Q: What does HSE06 give for orthorhombic PtRh2Ga intermetallic (Cmmm, no. 65)?
A: The V/N is 14.0 Å^3/atom.

Q: What does r²SCAN give for tetragonal Sc4Hf2AlInC2 (I4/mmm, no. 139)?
A: The formation energy is -0.73 eV per atom.

Q: What does PBEsol give for trigonal ScAl2N3 (scandium aluminum nitride) (P3m1, no. 156) (at 8 GPa) (remark: without LO-TO splitting)?
A: The top zone-centre optical mode is 804 cm^-1.

Task: estimate the PET-MAD-S 1.6 (machine-learned potential) result for tetragonal CdY2ScC (cadmium yttrium scandium carbide) (P4/mmm, no. 123) (remark: without LO-TO splitting).
Answer: top zone-centre optical mode 441 cm^-1

Task: estimate the vdW-DF result for D03 Mg3Y.
Answer: density of electronic states g(E) within roughly 0.2 eV on either side of the Fermi level 0.472 states/eV per atom and average v_F 6.218 10⁵ m/s

Task: estimate the GW (G₀W₀@PBEsol) result for monoclinic Rb3BAs2 (C2/c, no. 15) (at 4.5 GPa).
Answer: computed min. direct gap 2.947 eV

Task: estimate the PBEsol result for 8H-SiC (-0.5% biaxial strain in the (0001) plane).
Answer: lowest optical phonon frequency at Γ (imaginary shown as negative) 109.5 cm^-1, mean phonon thermal conductivity κ_ph at a temperature of 300 K 371.8 W/m-K, κ_ph(300 K) perpendicular to the c axis 417.4 W/m-K, κ_L along the c axis at room temperature 280.6 W/m-K and isotropic average of the lattice thermal conductivity tensor at room temperature in the absence of isotopic disorder 422.2 W/m-K
Experiment gives unstrained SiC (4H, P63mc) a thermal conductivity of 345 W/(m K) (single crystal, along c, 300 K, semi-insulating). Experiment gives unstrained SiC (6H, P63mc) a thermal conductivity of 4.9 W/(cm K) (298 K). Experiment gives unstrained SiC (α, P63mc) a thermal conductivity of 490 W/(m K) (in the basal plane).

Task: estimate the PBEsol result for A15 Mo3Si (Pm-3n, no. 223).
Answer: V/N 14.3 Å^3/atom
Experimentally, it has a volume of 14.64 Å³/atom (diffraction).

Task: estimate the PBEsol result for cubic Y6AlGaN2 (yttrium aluminum gallium nitride) (Fm-3m, no. 225) (+2.25% shear strain between [110] and [001]).
Answer: lowest optical phonon frequency at Γ (imaginary shown as negative) 45.02 cm^-1

Q: What does r²SCAN give for trigonal MgCdZnO3 (magnesium cadmium zinc oxide) (P-3m1, no. 164) (-1% uniaxial strain along [0001]) (remark: without LO-TO splitting)?
A: The top zone-centre optical mode is 615 cm^-1.

Task: estimate the PET-OMAD-S (machine-learned potential) result for tetragonal NbRhCo2 intermetallic (P4/mmm, no. 123) (remark: without LO-TO splitting).
Answer: top zone-centre optical mode 240 cm^-1

Task: estimate the SevenNet-l3i5 (machine-learned potential) result for triclinic Lu3AgO6 (lutetium silver oxide) (P-1, no. 2) (remark: without LO-TO splitting).
Answer: top zone-centre optical mode 608 cm^-1

Q: What does PBEsol give for trigonal Ru2Al2Ge (ruthenium aluminum germanide) (P-3m1, no. 164)?
A: The density of electronic states g(E) within roughly 0.2 eV on either side of the Fermi level is 0.497 states/eV per atom, the arithmetic mean of the Voigt and Reuss shear moduli is 72.35 GPa, the E_VRH is 190.7 GPa, the elastic constant C11 is 281.6 GPa, the elastic constant C12 is 145.6 GPa and the elastic constant C13 is 100.0 GPa.

Q: What does r²SCAN give for tetragonal HfPtAuCu intermetallic (I-4m2, no. 119)?
A: The density of electronic states g(E) within roughly 0.2 eV on either side of the Fermi level is 0.475 states/eV per atom, the average v_F is 2.738 10⁵ m/s, the Drude plasma energy ħω_p averaged over directions is 2.872 eV, the Drude ħω_p (ab-plane component) is 3.265 eV, the Drude ħω_p (c-axis component) is 1.848 eV and the orientationally averaged ρλ figure of merit is 24.61 10⁻¹⁶ Ω m².

Task: estimate the SevenNet-0 (machine-learned potential) result for Li2PdO3 (C2/m).
Answer: V/N 9.5 Å^3/atom

Q: What does r²SCAN give for hexagonal Zn2C (zinc carbide) (P63/mmc, no. 194)?
A: The density of electronic states g(E) within roughly 0.2 eV on either side of the Fermi level is 0.327 states/eV per atom.